Calculated properties

MoPt₃Si₂ (space group No. 123) by r2SCAN -> mean atomic volume 14 Å^3/atom
SrMoO4 (space group I41/amd) by PBEsol -> mean atomic volume 17 Å^3/atom [observed: SrMoO4 (I41/a): volume 14.71 Å³/atom (diffraction)]
NiNb₂O₆ (nickel(II) niobate) (space group No. 136) by MACE-MPA-0 (machine-learned potential) -> mean atomic volume 12 Å^3/atom [observed: NiNb2O6 (Pbcn): volume 11.16 Å³/atom (diffraction)]
SnSb₂O₆ (space group No. 15), -0.8% biaxial strain in the (001) plane by r2SCAN -> mean atomic volume 13 Å^3/atom
HfSn₂S₅Se (space group No. 8) by rev-vdW-DF2 -> mean atomic volume 23 Å^3/atom
HfMo6P4 (space group P-6m2), at 3 GPa by HSEsol -> mean atomic volume 14 Å^3/atom
Ag₇In (space group No. 47) by PBEsol -> mean atomic volume 17 Å^3/atom
Ba6Pt5O15 (space group R32) by SevenNet-0 (machine-learned potential) -> mean atomic volume 16 Å^3/atom
Ta₃NbW₂Pt₂ (space group No. 25) by PBEsol -> mean atomic volume 16 Å^3/atom
Ta₆NiPt (space group No. 200) by r2SCAN+rVV10 -> mean atomic volume 17 Å^3/atom
Ni₂AgCuAl₆ (space group No. 156) by PBEsol -> mean atomic volume 15 Å^3/atom
Nb₇Co₆ (space group No. 166), +2% uniaxial strain along [1-100] by PET-OMAD-S (machine-learned potential) -> mean atomic volume 14 Å^3/atom
Sr₂PdH₄ (space group No. 139) by SOGGA11 -> mean atomic volume 16 Å^3/atom
Sr₄Sn₃O₁₀ (space group No. 139), +2.4% biaxial strain in the (100) plane by PBEsol -> mean atomic volume 14 Å^3/atom
NbWCN (space group No. 6) by PBEsol -> mean atomic volume 13 Å^3/atom
TaW3Se8 (space group Imm2), +1% uniaxial strain along [100] by rev-vdW-DF2 -> mean atomic volume 21 Å^3/atom
Zr₄NiGaN₂ (space group No. 187) by PET-OMat-S (machine-learned potential) -> mean atomic volume 16 Å^3/atom
LaPt₄CuGa₂ (space group No. 166) by PET-OMat-S (machine-learned potential) -> mean atomic volume 18 Å^3/atom
Fe₃CoPd₂Ni₆ (space group No. 99) by EAM (force field) -> mean atomic volume 12 Å^3/atom
Rh₃CuZn₄ (space group No. 63) by PBEsol -> mean atomic volume 13 Å^3/atom
SrCrFeP₂ (space group No. 119) by HSE06 (remark: doubtful) -> mean atomic volume 18 Å^3/atom
MgNi₂Te₃ (space group No. 182), -0.8% biaxial strain in the (0001) plane by HISS -> mean atomic volume 20 Å^3/atom
LuMn₆Se₈ (space group No. 225) by PET-OMat-S (machine-learned potential) (remark: not the ground state) -> mean atomic volume 30 Å^3/atom
Hf₂Ru (space group No. 139) by PBEsol -> mean atomic volume 18 Å^3/atom
Hf₄Ti₂SiGe₃ (space group No. 38), -1.2% uniaxial strain along [100] by MACE-MPA-0 (machine-learned potential) -> mean atomic volume 18 Å^3/atom
AgCu₇ (space group No. 187), at 6 GPa by r2SCAN -> mean atomic volume 13 Å^3/atom
Ta₄NbGa₃ (space group No. 139) by SG4 -> mean atomic volume 17 Å^3/atom
InPd6Te (space group P4/mmm) by PET-OMat-S (machine-learned potential) -> mean atomic volume 17 Å^3/atom
ScTi₄Tl₅ (space group No. 123) by PET-OMat-S (machine-learned potential) -> mean atomic volume 21 Å^3/atom
ScB₄N₅ (space group No. 82) by PET-MAD-S 1.6+D3(BJ) (machine-learned potential) -> mean atomic volume 7 Å^3/atom
Li₂CdSTe (space group No. 156), +4.5% biaxial strain in the (0001) plane by PET-OMat-S (machine-learned potential) -> mean atomic volume 24 Å^3/atom
tetragonal molybdenum digermanide by PET-OMAD-S (machine-learned potential) -> mean atomic volume 15 Å^3/atom [observed: MoGe2 (Pnma): volume 15.65 Å³/atom (diffraction)]